We ran PBEsol+D3(BJ) on the (11-20) facet of BiKS2 (R-3m, #166) (6.2 Å thick) and found that its calculated smallest direct gap is 0.791 eV. Experiment gives bulk BiKS2 (alloy, Fm-3m) a band gap of 1.23 eV (diffuse reflectance).
We ran PBE on AlCdGa3O8Zn (Cm, #8) and found that its energy of formation is -1.78 eV/atom.
When the (10-10) facet of wurtzite GaSb (14.9 Å thick) is calculated with LDA, the calculated band gap is 0.37 eV. Experiment gives GaSb (P63mc) a band gap of 0.84 eV (nanostructure, monochromated valence EELS onset).
When a neutral S antisite on the Se site in CdSSeZn (P3m1, #156) ((0001) biaxial strain ε = +1% (indexed on the ordered crystal's axes), 36 atoms per cell, elemental reference states) is calculated with PET-OMAD-S+D3(BJ) (machine-learned potential), the defect formation energy is -0.27 eV.
We ran PBEsol on In6P3SbAs2 (P31m) and found that its highest zone-centre vibration of the computed cell is 307.0 cm⁻¹ and its energy of mixing from In2PAs and In2PSb in the P3m1 structure is -0.862 meV/atom.
When the (100) surface of Ga5P2As3 (Imm2) (7.9 Å film) is calculated with r²SCAN, the surface energy is 0.79 J/m2.
When CoMnNiPd (Pmm2, #25) is calculated with PBEsol, the lattice constant a is 2.635 Å, the lattice constant b is 3.560 Å, the lattice constant c is 5.203 Å, the density is 9.491 g/cm³, the mean distance to the nearest neighbour is 2.461 Å and the shortest distance between two atoms is 2.412 Å.
We ran PBE+D3(BJ) on a sheet of InTe (R3m) (3 layers) (remark: doubtful) and found that its electron affinity is 4.10 eV.
When the (111) facet of antifluorite Rb2Se (18.4 Å thick) is calculated with PBE+D3(BJ), the calculated smallest direct gap is 1.895 eV.
When a neutral Se-site vacancy (site 4 of 7) in GeIn3SbSe7 (P3m1, #156) (36-atom host supercell) is calculated with HSE06 (remark: doubtful: the step to a band edge, which was taken from another method's bands, may not hold here), the calculated gap between filled and empty levels is 0.000 eV.
When O substituting for N (site 2 of 2) in Hf5C2N3 (C2/m) (1 in 9) is calculated with rSCAN (remark: doubtful: it includes the strain energy of another functional's geometry), the substitution energy is -1.54 eV.
We ran PBE on B substituting for Cd (site 1 of 4) in CdS (P63mc) (4.17% B) and found that its lattice constant a is 4.168 Å, its lattice constant c is 27.05 Å, its mean distance from the doped site to its 4 nearest neighbours is 1.999 Å and its change in volume per atom is -2.271 %.
When MgCdIn4O8 (F-43m) is calculated with SevenNet-0+D3(BJ) (machine-learned potential), the transverse speed of sound in a polycrystal is 2.581 km/s and the elastic Debye temperature is 361.8 K.
When Si-site Ga in MnP-type PtSi (12.5% Ga-doped) is calculated with PBEsol, the lattice constant a is 5.576 Å, the lattice constant b is 3.595 Å, the lattice constant c is 5.969 Å, the mean distance from the doped site to its 8 nearest neighbours is 2.644 Å and the change in volume per atom is 0.442 %.
When the (11-20) facet of anti-CdCl2-type CY2 (3.6 Å thick) is calculated with r²SCAN (remark: doubtful: it includes the strain energy of another functional's geometry), the surface energy is 1.19 J/m2.
When the (110) surface of ZnTe (F-43m) (4.2 Å film) is calculated with LDA, the calculated smallest direct gap is 2.335 eV. Experiment gives bulk ZnTe (F-43m) a band gap of 2.39 eV (2 K).